When gamma-TiCu [P4/nmm, no. 129] is calculated with GGA-PBEsol, the formation energy from the elements is -0.14 eV atom⁻¹. Experimentally, it has a formation enthalpy of -22.2 kJ/mol, or -0.115 eV/atom (powder, calorimetry). When Pt2P [Fm-3m, no. 225] is calculated with r²SCAN, the atomic volume is 15.6 A^3/atom. We ran MACE-MPA-0 (machine-learned potential) on Hf4Zr3N7 [R-3m, no. 166] (+1% [0001] uniaxial strain) and found that its elastic strain energy is 0.983 meV/atom and its tension-positive uniaxial stress is 2.641 GPa. We ran GGA-PBE on Sc2YAl2N5 [C2/m, no. 12] and found that its formation energy from the elements is -1.45 eV atom⁻¹. When CdCl2-type CoCl2 [R-3m] (-0.8% uniaxial strain along [11-20]) is calculated with B3LYP, the net magnetic moment μ is 1.00 μB/atom. When Sn2SiGe3 [P3m1] (-0.75% biaxial strain in the (0001) plane) is calculated with r²SCAN, the a is 4.154 angstrom, the lattice constant c is 20.79 angstrom, the ρ is 5.166 g cm⁻³, the average nearest-neighbour interatomic distance is 2.530 angstrom, the shortest bond length from Sn to its first coordination sphere is 2.567 angstrom and the distance from tin to the furthest atom in its first coordination sphere is 2.668 angstrom. We ran LDA on diamond cubic Si [Fd-3m] and found that its Voigt–Reuss–Hill shear modulus is 65.90 GPa, its modulus of elasticity (Hill average) is 161.1 GPa, its relative total energy (C2/m phase taken as zero) is -80.21 meV/atom, its Poisson's ratio (Voigt–Reuss–Hill average) is 0.223 and its calculated Vickers hardness (empirical relation) is 9.951 GPa. Experiment gives Si (Fd-3m) a shear modulus of 68.9 GPa, a Young's modulus of 165 GPa (single crystal, whisker), a Poisson's ratio of 0.23 (substrate) and a microindentation hardness of 1150 kgf/mm². We ran MACE-MPA-0 (machine-learned potential) on Hf3Zr2O10 [I4/mmm, no. 139] (remark: without LO-TO splitting) and found that its highest phonon wavenumber at q = 0 (without LO–TO splitting) is 692 cm⁻¹.